Crystal; Symmetry; System; Method; Remark; Result; measured
Ir3CoC; P4/mmm; -; PBE; -; "DOS near EF (about ±0.4 eV) 1.163 states/eV per atom; spin polarization near the Fermi level -24.78 %; highest spin magnetic moment among all atomic sites 1.542 μ_B"; -
SrAlSi; P-6m2; Ga substituting for Si, 1 in 8; PW91; -; DOS near EF (about ±0.4 eV) 0.391 states/eV per atom; -
Nb2Zr4C3N3; Pm; -; r2SCAN+rVV10; -; DOS near EF (about ±0.4 eV) 0.268 states/eV per atom; -
RuCoAl2; Fm-3m; Cu substituting for Ru, 1 in 8; revPBE; -; DOS near EF (about ±0.4 eV) 0.439 states/eV per atom; -
TiP-type HfP; -; neutral missing Hf atom, 32 atoms/cell; PBEsol; -; DOS near EF (about ±0.4 eV) 0.324 states/eV per atom; -
simple cubic Se; Pm-3m; -; LDA; -; DOS near EF (about ±0.4 eV) 0.479 states/eV per atom; -
C2Si3; Cm; -; PBE; -; DOS near EF (about ±0.4 eV) 0.207 states/eV per atom; -
Ti2CN; I41/amd; P at the N position, substitution level 1/8; PBE; -; DOS near EF (about ±0.4 eV) 0.320 states/eV per atom; -
Si2CGe; P63mc; -; PBE+D3(BJ); -; DOS near EF (about ±0.4 eV) 0.198 states/eV per atom; -
TaSiC2; P3m1; Sb at the Si position (site 3 of 3), substitution level 1/9; AM05; -; DOS near EF (about ±0.4 eV) 0.353 states/eV per atom; -
Nb4CN3; Cmmm; B at the N position (site 2 of 2), 16.7% B-doped; r2SCAN; -; DOS near EF (about ±0.4 eV) 0.395 states/eV per atom; -
Sn3Cu2Au; Cm; Pb at the Sn position (site 6 of 6), 5.56% Pb-doped; PBEsol; -; DOS near EF (about ±0.4 eV) 0.380 states/eV per atom; -
ScOs2; P63/mmc; Mg substituting for Sc, 1 in 12; r2SCAN; -; DOS near EF (about ±0.4 eV) 0.837 states/eV per atom; -
MnLiAs; P4/nmm; -; PBEsol; -; "DOS near EF (about ±0.4 eV) 0.208 states/eV per atom; highest spin magnetic moment among all atomic sites 3.434 μ_B"; ordered moment 3.72 μB (tetragonal, antiferromagnetic, for Mn, 1.6 K, neutron powder diffraction)
CrMo3N4; P-6m2; neutral interstitial H, 32 atoms/cell; PBEsol; -; DOS near EF (about ±0.4 eV) 0.546 states/eV per atom; -
β-Zn2BaAs2; I4/mmm; P at the As position, substitution level 1/10; PBEsol; -; DOS near EF (about ±0.4 eV) 0.074 states/eV per atom; -
Zr2Ge2PCl; P4mm; -; PBE; -; DOS near EF (about ±0.4 eV) 0.232 states/eV per atom; -
In2CuAgPd4; Pm; -; AM05; -; DOS near EF (about ±0.4 eV) 0.332 states/eV per atom; -
SnCu2Ag; Pmm2; Zn at the Sn position (site 2 of 2), 12.5% Zn-doped; WC; -; DOS near EF (about ±0.4 eV) 0.268 states/eV per atom; -
CsO2; I4/mmm; neutral O vacancy, under -2% of biaxial strain in the (001) plane, 24-atom cell; PBEsol; -; DOS near EF (about ±0.4 eV) 1.678 states/eV per atom; -
Ti3ZrN4; Cmmm; -; rSCAN; -; DOS near EF (about ±0.4 eV) 0.413 states/eV per atom; -
Sn2TiHfS8; P1; Bi at the Sn position (site 2 of 2), substitution level 1/4; optB88-vdW; -; DOS near EF (about ±0.4 eV) 0.210 states/eV per atom; -
AuGa; Pnma; Si substituting for Ga, 6.25% Si; WC; doubtful: the k-mesh, or the interpolation on it, may be too coarse; DOS near EF (about ±0.4 eV) 0.271 states/eV per atom; -
Bi2GaIn; R3m; Se at the Bi position (next to 3 Ga and 1 In), 25% Se-doped; LAK; -; DOS near EF (about ±0.4 eV) 0.205 states/eV per atom; -
MgZn2As2P4; P-42m; neutral As-on-Mg antisite, 36-atom cell; PBEsol; -; DOS near EF (about ±0.4 eV) 0.293 states/eV per atom; -
NbSi2; P3112; -; r2SCAN; -; DOS near EF (about ±0.4 eV) 0.303 states/eV per atom; -
Li2PdAl; F-43m; neutral Pd-on-Al antisite, 32-atom cell; PBE; -; DOS near EF (about ±0.4 eV) 0.391 states/eV per atom; -
CuPt-ordered In2AsSb; -; Ga at the In position (next to 3 As and 1 Sb), substitution level 1/14; PBE; -; DOS near EF (about ±0.4 eV) 0.048 states/eV per atom; -
NbTi3C2; Imm2; -; revPBE; -; DOS near EF (about ±0.4 eV) 0.621 states/eV per atom; -
Ag4Zr3Ge2; P31m; neutral missing Ge atom, 27 atoms/cell; PBE; -; DOS near EF (about ±0.4 eV) 0.578 states/eV per atom; -
NiPtSi2; Pmc21; neutral interstitial Pt, 32 atoms/cell; r2SCAN+rVV10; -; DOS near EF (about ±0.4 eV) 0.247 states/eV per atom; -
Sn3Mg5K2; I4/mmm; Au at the Mg position (14-fold site), 10% Au-doped; PBEsol; -; DOS near EF (about ±0.4 eV) 0.399 states/eV per atom; -